Benchmark for Sr2CuOsO6 (I4/m)

### Curie-Weiss temperature
| source | value | notes |
|---|---|---|
| r2SCAN | 78 K | calculated |
| measured | -40 K | from a Curie–Weiss fit |